Simulation summary

With G0W0@r2SCAN, we obtain for Ga2KNaO12Ti4 (P-1) a quasi-particle gap from single-shot GW of 5.43 eV.

Calculations on ZrN (R-3m) with r2SCAN yield a modulus of elasticity in shear of 162 GPa and a modulus of elasticity of 403 GPa. In experiments on ZrN (Fm-3m), the shear modulus is 160 GPa. In experiments on ZrN (fcc, Fm-3m), the Young's modulus is 510 GPa.

With r2SCAN, we obtain for As3CsZr2 (R-3m) a modulus of elasticity in shear of 28 GPa and a modulus of elasticity of 73 GPa.

Calculations on AgTaF6 (silver hexafluorotantalate) (P4_2/mcm) with HSE06 yield a theoretical VBM–CBM gap of 5.5 eV.

With r2SCAN+U, we obtain for Ba2FeO5Y (P2_1/c) a ΔE_f of -3.0 eV/atom.

Calculations on the neutral point defect V_O in HfLi4O6Ti (C2) with r2SCAN+U yield a net moment change per monovacancy (ΔM_vac) of 2 μB.

With r2SCAN, we obtain for Sc2CuC (P4/nmm) a ΔE_f of -0.4 eV/atom.

With r2SCAN+rVV10, we obtain for Ac2O2Te (I4/mmm) a theoretical VBM–CBM gap of 2.6 eV.

With r2SCAN, we obtain for AlFe4SbTi2 (P4/mmm) a total magnetic moment per atom of 0.0 μ_B/atom.

Calculations on BeCu2S4Si (103) (I-42m) with r2SCAN yield a specific surface energy of 0.7 J/m2.

Calculations on AlBr3Tb3 (Pm-3m) with r2SCAN+rVV10 (remark: 4f moments left out) yield a total magnetic moment per atom of 0.0 μ_B/atom.

Calculations on MgBe4TeSe4 (Cc) with HSE06 yield a theoretical VBM–CBM gap of 3.9 eV.

With r2SCAN, we obtain for SnNbS2 (P63/mmc) a ΔE_f of -1.0 eV/atom.

With r2SCAN, we obtain for O2Sn3Sr9 (P-3m1) an incompressibility of 38 GPa.

With HSEsol, we obtain for BeF6Ni (R-3) a mean atomic volume of 9 Å³/atom.

With r2SCAN, we obtain for N13O17Ti18 (Amm2) an incompressibility of 200 GPa.

With G0W0@r2SCAN (with r2SCAN's spin-orbit coupling added), we obtain for zircon lutetium orthovanadate a theoretical difference between the direct and fundamental band gaps (G0W0+SOC) of 0.03 eV.

With r2SCAN, we obtain for Gd2O15W4 (P2_1/c) a modulus of elasticity in shear of 28 GPa and a modulus of elasticity of 71 GPa.

Calculations on O4Sn3Sr (P-62c) with r2SCAN yield a mass density of 5.80 g/cm3, an E_hull (compound itself excluded from the hull) of 72 meV atom⁻¹ and a cohesive energy E_c of 4.70 eV/atom.

With r2SCAN, we obtain for L12 MnNi3 (110) a specific surface energy of 2.5 J/m2.

With HSE06, we obtain for Cd4HgTe5 (R3m) a theoretical direct gap E_g^dir of 1.03 eV and a theoretical band gap with SOC of 0.73 eV. As measured, Cd4HgTe5 (alloy, F-43m) has a band gap of 1.05 eV (300 K, optical transmission).

Calculations on B8Pb2Sc3Ta2 (P-6m2) with r2SCAN yield a total magnetic moment per atom of 0.0 μ_B/atom.

Calculations on BaCu4AsS2 (P4/mmm) with r2SCAN yield a ΔE_f of -0.7 eV/atom.

With r2SCAN, we obtain for Ca2In2NTl2 (P-3m1) a total magnetic moment per atom of 0.0 μ_B/atom.